Task: estimate the r2SCAN-L result for As1 C1 Nb1 Ti1 (P63mc).
Answer: atomic volume 13.9 Å³ per atom

Task: estimate the r2SCAN result for Sn2Ge3Se2TeS2 (Cm).
Answer: m_e* 0.25 m_e

Q: What does MACE-MPA-0 (machine-learned potential) give for NaMg2Cd2P3 (R-3m)?
A: The E_form is -0.42 eV/atom.

Q: What does PET-OMat-S (machine-learned potential) give for B19 TiAu (Pmma) (+0.5% biaxial strain in the (001) plane) (remark: without LO-TO splitting)?
A: The highest Γ-point phonon frequency is 192 cm-1.

Q: What does PBEsol give for Ga1 In1 P1 Sb1 (R3m)?
A: The calculated E_gap is 0.00 eV.

Q: What does r2SCAN give for Bi1 Cu2 In1 (Pmmn)?
A: The softest optical mode frequency at q = 0 (negative if unstable) is 39.16 cm-1.

Q: What does DD-PBE0 give for Al1 B1 N2 (R3m) (under biaxial strain of +3% in the (0001) plane)?
A: The calculated minimum direct band gap is 5.666 eV.

Q: What does SevenNet-l3i5 (machine-learned potential) give for CsCl-type VRu (under biaxial strain of -1.5% in the (110) plane)?
A: The atomic volume is 13.6 Å³ per atom.
Measurements on unstrained VRu (Pm-3m) find a volume of 13.50 Å³/atom (diffraction).

Q: What does r2SCAN give for Pb7 S1 Te6 (R-3m)?
A: The calculated E_gap is 0.94 eV.

Q: What does PBEsol give for Cd1 Ga1 In1 Se2 Te2 (C2) (remark: doubtful)?
A: The mean electronic dielectric constant ε_∞ is 9.059 and the long-wavelength refractive index n_∞ averaged over polarisation directions is 3.010.

Task: estimate the HSE06 result for Zn4S3Se (P-4m2) (at 16 GPa).
Answer: softest optical mode frequency at q = 0 (negative if unstable) 49.26 cm-1

Task: estimate the HSE06 result for Sn2PbSi5 (P-42m) (-1.5% uniaxial strain along [001]).
Answer: softest optical mode frequency at q = 0 (negative if unstable) 60.51 cm-1

Task: estimate the AM05 result for In1 Na1 O2 (P63/mmc) (lattice parameters set to NaYO2 values).
Answer: calculated E_gap 1.41 eV
In the lab, unstrained In1 Na1 O2 (R-3m) shows a band gap of 3.85 eV (powder, diffuse reflectance).

Task: estimate the HSE06 result for Fe2 Os1 P8 Ru1 (C2/m).
Answer: calculated minimum direct band gap 1.492 eV

Q: What does MACE-MPA-0 (machine-learned potential) give for Ag3 Li1 O2 (Pn-3m)?
A: The highest zone-center phonon frequency of the computed cell is 311.2 cm-1.

Task: estimate the AM05 result for Co1 Si2 W1 Zr1 (F222).
Answer: net magnetization 0.25 μB/atom

Q: What does MS-PBEl give for Ba1 Cd2 (Fd-3m)?
A: The E_form is -0.30 eV/atom.

Q: What does HSE06 give for NbMoCu2Al4 (P-4m2)?
A: The calculated E_gap is 0.00 eV.

Task: estimate the PBEsol result for P2 Ta1 V1 (P-3m1).
Answer: DOS near E_F (about ±0.2 eV) 0.504 states/eV per atom, mean Fermi speed 2.660 10⁵ m/s, VRH shear modulus G 121.3 GPa, E_VRH 302.5 GPa, c11 269.0 GPa and c12 119.9 GPa

Task: estimate the PBEsol result for Cs1 Na1 Se1 (P42/mmc) (remark: without LO-TO splitting).
Answer: highest Γ-point phonon frequency 138 cm-1

Q: What does PBEsol give for Be1 Hg2 O3 (Imm2)?
A: The atomic volume is 12.8 Å³ per atom.

Q: What does r2SCAN give for Be1 Se2 Te3 Zn4 (Cm)?
A: The atomic volume is 24.9 Å³ per atom.

Q: What does r2SCAN+D3(BJ)-ATM give for Mg1 O1 (P42/mnm)?
A: The calculated minimum direct band gap is 4.214 eV.
As measured, Mg1 O1 (rock-salt, Fm-3m) has a band gap of 8.0 eV (approximate value).

Q: What does PBE0 give for Br2 Cl1 Y1 (P1)?
A: The calculated E_gap is 5.93 eV.